FePtPd2Ni4 [P4mm] by PET-OMat-S (machine-learned potential) -> lowest Γ-point phonon frequency excluding acoustic modes (imaginary reported as negative) 103.2 cm⁻¹
MnRhAs [P-62m] by LAK -> net magnetization 1.32 μ_B/atom
TaNbP2 [Imm2], Imm2 order with 17% unlike pairs by SevenNet-0 (machine-learned potential) -> configurational energy relative to the ordered Imm2 structure containing 33% unlike pairs 0.000 meV/atom
KLi2BN2 [I4/mmm] by LDA (remark: without LO-TO splitting) -> ω_max(Γ) 1715 cm⁻¹
2H-AlN, +3.6% shear, axes [0001] and [1-100] by r²SCAN+D3(BJ)-ATM (remark: without LO-TO splitting) -> ω_max(Γ) 745 cm⁻¹ [experiment: AlN (F-43m): highest zone-centre phonon 646 cm⁻¹ (film, infrared spectroscopic ellipsometry)]
TiWCN [Pmm2] by PBE -> calculated bandgap 0.00 eV
Pb2HfTiO6 [Imm2] by B3LYP -> calculated bandgap 4.15 eV
VNbSe4 [Cmmm], +2% (001) biaxial strain by CHGNet 0.3.0 (machine-learned potential) -> average volume per atom 23.0 Å3/atom
GeZrN2 [P4/mmm] by PBEsol (remark: without LO-TO splitting) -> ω_max(Γ) 456 cm⁻¹
Ca3Hf3Cd2C2 [P-4m2], -3% (001) biaxial strain by r2SCAN (remark: doubtful: the average over energy may be far from the value at the Fermi level itself, and can even change the other way) -> near-Fermi-level density of states (DOS, window half-width ≈ 0.2 eV) 0.674 states/eV per atom
WSeTe [P-6m2], +0.75% biaxial strain in the (0001) plane by PBE+D3(BJ) -> E(ε) − E(0) 1.436 meV/atom, average in-plane stress (tensile positive) 1.407 GPa
cristobalite-like BPO4 by HSE06@PBE -> calculated lowest direct bandgap 9.793 eV
Ge3Si3N8 [C2] by r²SCAN+rVV10 (remark: doubtful) -> hole effective mass m_h* harmonically averaged over directions 1.361 mₑ
Sn2SSe3 [P3m1], at the lattice parameters of Pt2SSe3 by PBE+D3(BJ) -> average nearest-neighbor distance 2.601 Å, mean Sn-site bond distance (CN = 6) 2.609 Å
AlB7N8 [P-6m2], at 1.5 GPa by PBE+D3(BJ) -> unit cell dimension a 2.606 Å, lattice parameter c 25.73 Å, density ρ 2.356 g/cm^3, average nearest-neighbor distance 1.505 Å, d_min(N–first shell) 1.505 Å, longest center-to-vertex distance in the N coordination polyhedron 1.505 Å
Pt4SSe4Te3 [Cm], +3.6% biaxial strain in the (001) plane by r²SCAN+rVV10 -> near-Fermi-level density of states (DOS, window half-width ≈ 0.4 eV) 0.242 states/eV per atom
BeBr2 [Ibam] by rev-vdW-DF2 (remark: without LO-TO splitting) -> ω_max(Γ) 584 cm⁻¹ [experiment: highest zone-centre phonon 585 cm⁻¹ (powder, Raman spectroscopy)]
MnFeAl2Sn2 [P-4m2] by AM05 -> net magnetization 0.34 μ_B/atom
WS3 [Pm-3m], +1.2% biaxial strain in the (111) plane by PBEsol (remark: without LO-TO splitting) -> ω_max(Γ) 374 cm⁻¹
Co3Cu5 [P2/m] by EAM (force field) -> G_H 58.62 GPa, VRH-averaged elastic modulus E 153.3 GPa, ν (Hill average) 0.307, longitudinal sound velocity v_l (polycrystalline) 4.869 km s⁻¹, speed of sound (shear waves, polycrystal) 2.567 km s⁻¹, Debye temperature from elastic constants 378.1 K
CdBe5Se6 [P3m1] by PBEsol -> average volume per atom 18.6 Å3/atom
SnSi11 [P3m1], -0.75% (0001) biaxial strain by r2SCAN -> average volume per atom 20.9 Å3/atom
Zn5Si [R32] by PBE -> formation enthalpy 0.15 eV per atom
NaSnN [P6_3mc] by HSE06 -> calculated bandgap 1.80 eV